Calculated properties

In the lab, GaP0.5As0.5 (alloy, F-43m) shows a band gap of 2.05 eV. Calculations on ordered GaP0.5As0.5 (space group P3m1) with GW (G₀W₀@PBE) yield a calculated band gap of 1.46 eV.
With DFT (PBE), we obtain for L21 VMn2Si (remark: doubtful: it includes the strain energy of another functional's geometry) a formation energy of -0.52 eV/atom.
Calculations on Sb2AlP2As (space group I-4m2) with DFT (r2SCAN) yield a calculated band gap of 0.00 eV.
Calculations on LaSc (space group P4/mmm) with optB88-vdW yield a calculated band gap of 0.00 eV.
Calculations on intermetallic TiMoAl4 (space group Amm2) with PET-OMat-S (machine-learned potential) yield a shear modulus (Hill average) of 58.56 GPa and a Young's modulus (Hill average) of 150.8 GPa.
With EAM (force field), we obtain for L12 PtNi3 a longitudinal speed of sound in a polycrystal of 4.757 km/s, a transverse speed of sound in a polycrystal of 2.283 km/s and an elastic Debye temperature of 339.0 K.
With DFT (PBE), we obtain for a nanosheet of ordered WS1.5Se0.5 (uniaxially strained by -1.5% along a shortest lattice vector) (remark: doubtful) an ionization energy of 5.26 eV.
Calculations on InCu3O2 (indium copper oxide) (space group R-3m) (2.5 GPa) with PET-OMAD-S (machine-learned potential) (remark: without LO-TO splitting) yield a highest zone-center phonon frequency of 595 cm-1.
With DFT (PBE), we obtain for LaEuO3 (lanthanum europium oxide) (space group P3m1) a largest spin moment on one atom of 6.121 μB.
Calculations on ordered PbTi0.5Hf0.5O3 (space group I4mm) with PW91 yield a calculated smallest direct gap of 2.623 eV.
Measurements on InGaO3 (β-Ga2O3 type, C2/m) find a band gap of 3.3 eV (approximate). With PBE0@PBE, we obtain for InGaO3 (space group I4/mcm) a calculated band gap of 2.34 eV.
Calculations on CoSb2 (space group Pnnm) with DFT-LDA yield a volume of 19.2 Å³/atom.
Experiment gives Ba2TiSi2O8 (P4bm) a volume of 16.17 Å³/atom (diffraction). Calculations on fresnoite (Ba2TiSi2O8) with DFT-LDA yield a volume of 14.1 Å³/atom.
Calculations on ScAl5N6 (space group P3m1) with DFT (PBEsol) yield a density of 3.304 g/cm³, a mean distance to the nearest neighbour of 1.911 Å, a lattice constant a of 3.168 Å, a lattice constant c of 15.26 Å and a mean distance from the Sc site to its 4 nearest neighbours of 2.032 Å.
With SevenNet-0 (machine-learned potential), we obtain for CdHg5S6 (cadmium mercury sulfide) (space group P1) a formation energy of -0.19 eV/atom.
Calculations on CrNbS4 (space group P-6m2) (at 4 GPa) with rVV10 (remark: doubtful) yield a lattice constant a of 3.201 Å, a lattice constant c of 11.62 Å, a density of 4.400 g/cm³, a mean distance to the nearest neighbour of 2.399 Å, a shortest distance from Nb to its first shell of neighbours of 2.460 Å and a longest distance from Nb to its first shell of neighbours of 2.460 Å.
With DFT (PBE), we obtain for Er3Fe7C2 (space group P63/mmc) a volume of 13.1 Å³/atom.
Calculations on ordered Rb0.5Na0.5Au3S2 (space group Cm) with DFT (PBE) yield a mean electron effective mass of 0.35 m_e.
With DFT (PBEsol), we obtain for RuNbO4 (ruthenium niobium oxide) (space group Cmmm) a density of 6.469 g/cm³, a mean distance to the nearest neighbour of 1.997 Å, a lattice constant a of 6.499 Å, a lattice constant b of 6.597 Å, a lattice constant c of 3.089 Å and a mean distance from the Ru site to its 6 nearest neighbours of 1.997 Å.
Calculations on zincblende Si0.5Ge0.5 (under +1.8% shear between [110] and [001]) with DFT (PBE) (remark: doubtful) yield a mean electronic relative permittivity of 15.77.
Calculations on germanium difluoride (space group Pnma) ((001)-plane biaxial strain: -0.75%) with DFT-LDA yield a calculated band gap of 4.00 eV.
With PBE+D3(BJ), we obtain for ordered In0.25Ga0.75Te0.5Se0.5 (space group P3m1) ((0001)-plane biaxial strain: -1.5%) an energy relative to the unstrained cell of 3.390 meV/atom and a mean in-plane stress, positive in tension of -1.289 GPa.
Calculations on ordered Hf0.5Zr0.5SiO4 (space group I-4m2) with DFT (PBEsol) yield a lattice constant a of 6.590 Å, a lattice constant c of 5.973 Å, a density of 5.812 g/cm³ and a mean distance to the nearest neighbour of 1.713 Å.
Calculations on In3GaP4 (space group P3m1) (+1% uniaxial strain along [1-100]) with GFN1-xTB (tight binding) yield a volume of 25.5 Å³/atom.
Calculations on W2MoSnS8 (tungsten molybdenum tin sulfide) (space group P-6m2) with GFN1-xTB (tight binding) (remark: doubtful: it relaxed to a cell whose proportions differ from the given one's by over 8%) yield a volume of 17.1 Å³/atom.
With DFT (PBEsol), we obtain for InSc3O6 (indium scandium oxide) (space group R-3) a mean electron effective mass of 0.53 m_e.
With DFT (PBE), we obtain for ordered In0.5GaAl0.5Se3 (space group R3) (remark: doubtful) a density of states within about 0.2 eV of the Fermi level of 0.019 states/eV per atom.
Calculations on AgCuCr2O4 (space group C2/m) (+2.25% shear strain between [100] and [010]) with DFT-LDA yield a largest spin moment on one atom of 2.715 μB, an energy relative to the unstrained cell of 0.424 meV/atom and a shear stress of 0.553 GPa.
Experiment gives NaTaO3 (Pnma) at ambient pressure a volume of 11.74 Å³/atom (diffraction). Calculations on orthorhombic sodium tantalate (space group Pnma) (2 GPa) with PET-OMAD-S+D3(BJ) (machine-learned potential) yield a volume of 11.3 Å³/atom.
Calculations on HfTaC2 (hafnium tantalum carbide) (space group Pm) (under +4.5% shear between [001] and [010]) with DFT (PBE) yield a density of states within about 0.4 eV of the Fermi level of 0.255 states/eV per atom, an energy relative to the unstrained cell of 17.36 meV/atom and a shear stress of 10.36 GPa.
When HgTe (F-43m) is measured, the formation enthalpy is -32.2 kJ/mol (cubic, 298 K). With DFT (PBEsol), we obtain for mercury telluride (space group F-43m) a formation energy of -0.17 eV/atom.
With hybrid DFT (HSE06), we obtain for PbTi2SnO6 (lead titanium tin oxide) (space group P4/mmm) (6 GPa) a calculated smallest direct gap of 2.253 eV.